compound; space group; case; functional; remark; calculated smallest direct gap [eV]; expt.
Tl2CdSnSe4; I-42m; on the r2SCAN+rVV10 structure; HSE06; -; 1.11; band gap = 1.32 eV (300 K, optical absorption)
LaOBr; P4/nmm; -; HSE06; -; 5.49; optical gap = 5.35 eV (powder, diffuse reflectance edge)
Ba2ZnV2O8; P21/c; -; rev-vdW-DF2; -; 3.44; -
CdIn2S4; Fd-3m; geometry: r2SCAN; B3LYP; -; 2.54; smallest direct gap = 2.5 eV (300 K, reflectivity)
tetragonal BiOBr; P4/nmm; -; revPBE; it relaxed far from the starting structure; 2.75; smallest direct gap = 3.0 eV (293 K, optical absorption)
monoclinic Li2ZrO3; C2/c; -; B3LYP; -; 5.92; smallest direct gap = 5.5 eV (powder, UV-vis diffuse reflectance)
Ag5IO6; R-3c; -; PBE; -; 0.13; band gap = 1.4 eV (optical)
beta-SeCl4; -; -; r2SCAN; -; 3.27; -
Bi2ZnB2O7; Pba2; geometry: r2SCAN; an optimally tuned hybrid with spin-orbit coupling; -; 4.25; -
BiVO2(SeO3)2; P21/c; -; PBE0; -; 4.76; -
Ba2YInSe5; Cmc21; -; r²SCANh; -; 2.20; band gap = 2.31 eV (powder, diffuse reflectance)
Pd(IO3)2; Pbca; structure relaxed with r2SCAN+rVV10; evGW0; -; 3.28; -